r2SCAN gives rhombohedral SrCe₅Ni₃ [R3̄m] a D_calc of 7.30 g/cm3, an energy relative to competing phases of 64 meV atom⁻¹, a cohesive energy per atom of 4.15 eV atom⁻¹ and a N(EF) of 0.82 per eV per atom. r2SCAN gives NiAuB [Pmmn] a formation energy of -0.15 eV atom⁻¹. HSEsol predicts that orthorhombic Rb₂AgNbS₄ [Fddd] has an average volume per atom of 29.2 Å^3/atom. As measured, Rb2AgNbS4 (Fddd) has a volume of 29.60 Å³/atom (diffraction). r2SCAN predicts that Sc3FeC4 [Immm] has a D_calc of 4.42 g/cm3, an energy relative to competing phases of -17 meV atom⁻¹, a cohesive energy per atom of 6.40 eV atom⁻¹ and a N(EF) of 0.25 per eV per atom.